Calculated properties

BLYP predicts that fcc Pd (+1.6% uniaxial deformation along [111]) has a DOS within ~0.2 eV of E_F of 2.489 states/eV per atom, a mean Fermi velocity ⟨v_F⟩ of 2.536 10⁵ m/s, a direction-averaged Drude plasma frequency of 6.516 eV, an unscreened plasma energy in the basal plane of 6.620 eV, a Drude plasma frequency for light polarized along c of 6.303 eV and an orientation-averaged ρλ product of 4.863 10⁻¹⁶ Ω m². Experimentally, unstrained Pd (Fm-3m) has a plasma energy of 5.46 eV (Drude fit by eye to infrared optical constants) and a plasma energy of 6.5 eV (crystalline, Drude range up to 0.16 eV, damping 0.16 eV, optical).